KNp6O18 (#1) was studied in r²SCAN+U, where its calculated smallest direct band-gap energy Eg,dir equals 1.58 eV and its calculated band gap in the presence of spin-orbit coupling equals 1.11 eV. C2H3N (#36) was studied in HSE, where its calculated smallest direct band-gap energy Eg,dir equals 8.18 eV and its calculated band gap in the presence of spin-orbit coupling equals 7.90 eV. Within HSE, RbNaCoBr4 (P21/m) is found to have a calculated smallest direct band-gap energy Eg,dir of 4.24 eV. Within HSE, Ba2RuF8 (#12) is found to have a calculated smallest direct band-gap energy Eg,dir of 2.84 eV. Within r²SCAN+rVV10, C7H8IN (#19) is found to have a calculated smallest direct band-gap energy Eg,dir of 3.43 eV and a calculated band gap in the presence of spin-orbit coupling of 3.35 eV. AgScGeS3 (#63) was studied in HSE, where its calculated smallest direct band-gap energy Eg,dir equals 1.85 eV and its calculated band gap in the presence of spin-orbit coupling equals 1.50 eV. Within HSE, Ba2CrNbO6 (#225) is found to have a calculated smallest direct band-gap energy Eg,dir of 3.72 eV. Cs2LiScAs2 (#72) was studied in HSE, where its calculated smallest direct band-gap energy Eg,dir equals 1.96 eV and its calculated band gap in the presence of spin-orbit coupling equals 1.73 eV. Rb2C3O3N3H (#63) was studied in r²SCAN, where its calculated smallest direct band-gap energy Eg,dir equals 5.08 eV. Experimentally, it has an optical gap of 4.96 eV (UV absorption cut-off edge). Within HSE, Pd2Cm2O7 (Fd-3m) is found to have a calculated smallest direct band-gap energy Eg,dir of 1.57 eV. Within HSE, Li3Ru2O6 (#12) is found to have a calculated smallest direct band-gap energy Eg,dir of 1.53 eV. Within HSE, EuAmZr2O7 (#74) is found to have a calculated smallest direct band-gap energy Eg,dir of 1.10 eV.